Calculated properties

* chalcopyrite AgGaTe2: DFT (r2SCAN) volume per atom 30.6 Å3/atom [experiment: volume = 29.51 Å³/atom (diffraction)]
* MgAlInS2Te2 [C2]: DFT-PBEsol volume per atom 28.3 Å3/atom